Calculated properties

Q: What does PBE+D3(BJ) give for BiSbTe$_3$ in Cm?
A: The a is 14.99 angstrom, the b-axis lattice constant is 8.660 angstrom and the c-axis lattice parameter is 11.21 angstrom.

Task: estimate the r²SCAN+rVV10 result for ordered Sn$_{0.5}$Ge$_{0.5}$S$_{0.5}$Te$_{0.5}$ in R3m.
Answer: a 4.123 angstrom and c-axis lattice parameter 21.31 angstrom

Task: estimate the DFT (PBEsol) result for BiSrBaCl in P4/mmm.
Answer: a 4.667 angstrom, c-axis lattice parameter 6.723 angstrom, ρ$_{calc}$ 5.323 g/cc, nearest-neighbor distance averaged over all atoms 3.300 angstrom and shortest interatomic distance 3.300 angstrom

Task: estimate the DFT-LDA result for the point defect Cr$_{Cd}$ in rock-salt CdO (1 in 16).
Answer: a 4.625 angstrom, mean dopant–neighbour distance over the 6 closest atoms 2.026 angstrom and per-atom volume change ΔV/V$_0$ -1.000 %

Q: What does DFT (PBEsol) give for beta-quartz-type BeF$_2$?
A: The a is 4.891 angstrom and the c-axis lattice parameter is 5.355 angstrom.
Experiment gives BeF2 (P6222) a = 4.9, c = 5.38 Å (diffraction).

Task: estimate the r2SCAN meta-GGA result for Mo$_3$Si$_5$C$_8$ in P3m1.
Answer: a 3.102 angstrom and c-axis lattice parameter 21.73 angstrom

Task: estimate the DFT (PBEsol) result for normal spinel SnMg$_2$O$_4$.
Answer: a 8.580 angstrom, ρ$_{calc}$ 4.864 g/cc, nearest-neighbor distance averaged over all atoms 2.006 angstrom and mean bond length at the Sn site for 4-fold coordination 1.976 angstrom
Experiment gives SnMg2O4 (Fd-3m) a = 8.6 Å (H1_1 (spinel type), diffraction) and a density of 4.74 g/cm³.

Task: estimate the DFT (PBEsol) result for the point defect Si$_{Al}$ in AlCsO$_2$ in I4$_1$/amd (under -1% of biaxial strain in the (001) plane, 1 in 8).
Answer: a 5.685 angstrom, c-axis lattice parameter 8.190 angstrom, mean dopant–neighbour distance over the 4 closest atoms 1.645 angstrom and per-atom volume change ΔV/V$_0$ -0.506 %

Task: estimate the DFT (PBE) result for Se substituting for P in MoP in P-6m2 (under -0.8% of biaxial strain in the (0001) plane, 25% Se).
Answer: a 3.215 angstrom, c-axis lattice parameter 3.274 angstrom, mean dopant–neighbour distance over the 6 closest atoms 2.506 angstrom and per-atom volume change ΔV/V$_0$ 2.038 %

Q: What does DFT (PBEsol) give for the point defect Zr$_{Sc}$ in ScS in Immm (under -0.75% of biaxial strain in the (110) plane, 12.5% Zr)?
A: The a is 3.616 angstrom, the b-axis lattice constant is 3.667 angstrom, the c-axis lattice parameter is 5.114 angstrom, the mean dopant–neighbour distance over the 6 closest atoms is 2.589 angstrom and the per-atom volume change ΔV/V$_0$ is 0.019 %.

Task: estimate the DFT (PBEsol) result for the point defect Ga$_{Si}$ in zinc-blende Si$_{0.5}$Ge$_{0.5}$ in F-43m (12.5% Ga).
Answer: a 5.574 angstrom, mean dopant–neighbour distance over the 4 closest atoms 2.423 angstrom and per-atom volume change ΔV/V$_0$ 0.916 %

Q: What does DFT (PBEsol) give for a sheet of Sn3SSe5?
A: The a is 3.779 angstrom, the b-axis lattice constant is 19.61 angstrom and the thickness d from the bottommost to the topmost atom is 3.217 angstrom.

Q: What does rev-vdW-DF2 give for hexagonal GeSb4Te7 in P-3m1?
A: The a is 4.303 angstrom and the c-axis lattice parameter is 23.68 angstrom.
In experiments on it, a = 4.21, c = 23.65 Å (hexagonal).

Task: estimate the DFT (PBE) result for B substituting for O in Mn3O4 in I41/amd (1 in 16) (remark: not the ground state).
Answer: a 5.890 angstrom, c-axis lattice parameter 9.069 angstrom, mean dopant–neighbour distance over the 3 closest atoms 2.024 angstrom and per-atom volume change ΔV/V$_0$ -3.409 %

Q: What does PBE+D3(BJ) give for a vanadium dopant on a W site in ordered W$_{0.5}$Mo$_{0.5}$SeTe in P3m1 (1 in 4)?
A: The a is 3.396 angstrom, the c-axis lattice parameter is 12.99 angstrom, the mean dopant–neighbour distance over the 6 closest atoms is 2.581 angstrom and the per-atom volume change ΔV/V$_0$ is -0.639 %.

Q: What does PBE+D3(BJ) give for the point defect Br$_{Se}$ (site 2 of 3) in SnZrSSe$_3$ in P3m1 (under -1% of biaxial strain in the (0001) plane, 1 in 12)?
A: The a is 3.722 angstrom, the c-axis lattice parameter is 12.09 angstrom, the mean dopant–neighbour distance over the 3 closest atoms is 2.805 angstrom and the per-atom volume change ΔV/V$_0$ is 0.355 %.

Task: estimate the PBE+D3(BJ) result for the point defect Bi$_{Pt}$ in PtSSe in P-3m1 (1 in 8).
Answer: a 3.715 angstrom, c-axis lattice parameter 9.645 angstrom, mean dopant–neighbour distance over the 6 closest atoms 2.736 angstrom and per-atom volume change ΔV/V$_0$ 3.726 %

Q: What does DFT (PBEsol) give for In5As4Sb in I-4m2?
A: The a is 4.377 angstrom, the c-axis lattice parameter is 30.77 angstrom, the ρ$_{calc}$ is 5.608 g/cc, the nearest-neighbor distance averaged over all atoms is 2.663 angstrom and the shortest interatomic distance is 2.649 angstrom.

Task: estimate the r2SCAN meta-GGA result for TaVN in P4/nmm.
Answer: a 3.052 angstrom and c-axis lattice parameter 7.461 angstrom

Q: What does DFT (PBE) give for the point defect Ge$_{In}$ (next to 1 As and 3 P) in ordered In$_{0.6}$Al$_{0.4}$P$_{0.4}$As$_{0.6}$ in Cm (1 in 9)?
A: The a is 7.218 angstrom, the b-axis lattice constant is 4.165 angstrom, the c-axis lattice parameter is 17.21 angstrom, the mean dopant–neighbour distance over the 4 closest atoms is 2.479 angstrom and the per-atom volume change ΔV/V$_0$ is -0.432 %.

Q: What does DFT (PBE) give for WO$_3$ in P-1?
A: The a is 7.625 angstrom, the b-axis lattice constant is 7.649 angstrom and the c-axis lattice parameter is 7.819 angstrom.

Q: What does DFT (PBEsol) give for the point defect Sb$_{Si}$ in Ni$_2$HfSi$_2$ in I4/mmm (1 in 10)?
A: The a is 3.749 angstrom, the c-axis lattice parameter is 9.727 angstrom, the mean dopant–neighbour distance over the 5 closest atoms is 2.444 angstrom and the per-atom volume change ΔV/V$_0$ is 3.259 %.

Task: estimate the DFT (PBE) result for TaP in P-6m2.
Answer: a 3.324 angstrom, c-axis lattice parameter 3.337 angstrom, ρ$_{calc}$ 11.02 g/cc, nearest-neighbor distance averaged over all atoms 2.543 angstrom and shortest interatomic distance 2.543 angstrom
Experiment gives TaP (I41md) a density of 11.1 g/cm³ (given as specific gravity).

Q: What does DFT (PBEsol) give for the point defect P$_{O}$ in hexagonal delafossite CuScO$_2$ (25% P)?
A: The a is 3.218 angstrom, the c-axis lattice parameter is 12.39 angstrom, the mean separation between the doped site and its nearest neighbour (NN) is 2.121 angstrom and the per-atom volume change ΔV/V$_0$ is 10.81 %.

Task: estimate the r2SCAN meta-GGA result for the point defect Sb$_{As}$ in omeiite (OsAs$_2$) (1 in 16).
Answer: a 5.459 angstrom, b-axis lattice constant 6.244 angstrom, c-axis lattice parameter 3.052 angstrom, mean dopant–neighbour distance over the 4 closest atoms 2.586 angstrom and per-atom volume change ΔV/V$_0$ 1.660 %

Task: estimate the DFT (PBEsol) result for α-quartz SiO$_2$ in P3$_1$21.
Answer: a 4.951 angstrom, c-axis lattice parameter 5.452 angstrom, ρ$_{calc}$ 2.586 g/cc, nearest-neighbor distance averaged over all atoms 1.630 angstrom and shortest interatomic distance 1.630 angstrom
In the lab, SiO2 (P3121) shows a = 4.913 Å (low quartz (α-quartz)) and a density of 2.65 g/cm³ (β-quartz (low-temperature, trigonal), 298 K).

Q: What does DFT (PBE) give for the point defect Ga$_{Si}$ (site 6 of 7) in ordered Ge$_{0.125}$Si$_{0.875}$C in P3m1 (4.76% Ga)?
A: The a is 3.127 angstrom, the c-axis lattice parameter is 20.53 angstrom and the per-atom volume change ΔV/V$_0$ is 0.979 %.

Task: estimate the DFT (PBE) result for a sheet of InS.
Answer: a 3.909 angstrom, b-axis lattice constant 6.767 angstrom, nearest-neighbor distance averaged over all atoms 2.546 angstrom, thickness d from the bottommost to the topmost atom 5.179 angstrom and mean bond length at the S site for 3-fold coordination 2.546 angstrom

Task: estimate the DFT (PBEsol) result for the point defect Ni$_{Cr}$ in O3-type CrNaS$_2$ (1 in 7).
Answer: a 3.526 angstrom, c-axis lattice parameter 19.20 angstrom, mean dopant–neighbour distance over the 6 closest atoms 2.340 angstrom and per-atom volume change ΔV/V$_0$ -0.947 %

Task: estimate the DFT (PBEsol) result for LiCl in R-3m (under +1% of biaxial strain in the (111) plane).
Answer: a 3.614 angstrom and c-axis lattice parameter 8.727 angstrom

Q: What does DFT (PBE) give for the point defect Ta$_{Zr}$ (site 2 of 2) in ordered Zr$_{1.5}$Ti$_{0.5}$N in Amm2 (1 in 12)?
A: The a is 3.228 angstrom, the b-axis lattice constant is 7.612 angstrom, the c-axis lattice parameter is 7.352 angstrom, the mean dopant–neighbour distance over the 3 closest atoms is 2.186 angstrom and the per-atom volume change ΔV/V$_0$ is -1.230 %.

Task: estimate the r2SCAN meta-GGA result for MgGeCS in Pmm2.
Answer: a 3.345 angstrom, b-axis lattice constant 3.635 angstrom and c-axis lattice parameter 5.496 angstrom